Calculated properties

Within r2SCAN, La4ZnSi (F-43m) is found to have a formation energy from the elements of -0.3 eV/atom.
Within r2SCAN, Ba2Mg4ZnIn3 (P-4m2) is found to have a formation energy from the elements of -0.3 eV/atom.
Within r2SCAN+rVV10, LaZnSbS (R-3m) is found to have a formation energy from the elements of -1.3 eV/atom.
Sc2Ag8Zn (C2/m) was studied in r2SCAN, where its formation energy from the elements equals -0.1 eV/atom.
Within r2SCAN, FrPu2F8 (C2/m) is found to have a formation energy from the elements of -3.9 eV/atom.
Nb6V3Ni3C2 (Imm2) was studied in r2SCAN, where its formation energy from the elements equals -0.4 eV/atom.
RbPb2PuBr8 (P2/m) was studied in r2SCAN+rVV10, where its formation energy from the elements equals -1.5 eV/atom.
ScAgIn (P-6m2) was studied in r2SCAN, where its formation energy from the elements equals -0.4 eV/atom.
Cs2MoBr4Cl2 (C2/m) was studied in r2SCAN+U+rVV10, where its formation energy from the elements equals -1.5 eV/atom.
Rb2Cu3FeF12 (C2/m) was studied in r2SCAN+U, where its formation energy from the elements equals -2.3 eV/atom.
Within r2SCAN, BaZrSi2O7 (P21/c) is found to have a formation energy from the elements of -3.3 eV/atom.
Sr3Al2NpO9 (P-3m1) was studied in r2SCAN, where its formation energy from the elements equals -3.3 eV/atom.
Within r2SCAN, La2Pd2Pt6Sb (Amm2) is found to have a formation energy from the elements of -0.9 eV/atom.
Within r2SCAN, Sc7Cu2Se2 (Imm2) is found to have a formation energy from the elements of -0.8 eV/atom.
Within r2SCAN, Heusler Co2FeSi is found to have a formation energy from the elements of -0.4 eV/atom. Measurements on Co2FeSi (Fm-3m) find a formation enthalpy of -154 kJ/mol (powder, 298 K, high-temperature direct synthesis calorimetry).
Cs2CeTm2S6 (C2/m) was studied in r2SCAN+rVV10, where its formation energy from the elements equals -2.1 eV/atom.
Within r2SCAN+rVV10, AmIBr (Pnma) is found to have a formation energy from the elements of -1.9 eV/atom.
CaMg14Hf (P-6m2) was studied in r2SCAN, where its formation energy from the elements equals 0.1 eV/atom.
Within r2SCAN, PrVGe3 (P6_3/mmc) is found to have a formation energy from the elements of -0.6 eV/atom.
Within r2SCAN+rVV10, C16H17N3O2 (P-1) is found to have a formation energy from the elements of -0.2 eV/atom.
Within r2SCAN, Sr2Au3Ga4Sb (P-4m2) is found to have a formation energy from the elements of -0.6 eV/atom.
Within r2SCAN, Ti2MoSi6 (C222) is found to have a formation energy from the elements of -0.5 eV/atom.
BiNbO4 (I41/a) was studied in r2SCAN, where its formation energy from the elements equals -2.3 eV/atom.
Ba3AlS5 (I4/mcm) was studied in r2SCAN+rVV10, where its formation energy from the elements equals -2.0 eV/atom.